Calculated properties

crystal  symmetry  system  experimental value  functional  result
monoclinic MnNaO2  C2/m  at the lattice parameters of NaNiO2  unstrained MnNaO2 (C2/m): ordered moment = 2.92 μB (for Mn, neutron powder diffraction)  DFT-PBEsol  largest local magnetic moment (spin contribution) 3.578 μB
tetragonal BrIK2  P4/mmm  -  -  PET-MAD-S 1.6 (machine-learned potential)  C44 11.06 GPa
rhombohedral AlGaInO6Sc  R3  under uniaxial strain of +0.75% in the [0001] direction  -  DFT (LDA)  strain energy 0.416 meV/atom; σ_uniaxial (tensile > 0) 1.813 GPa
corundum-type O3Ti2  R-3c  -  volume = 10.44 Å³/atom (diffraction)  DFT-PBEsol  average volume per atom 10.2 Å³ per atom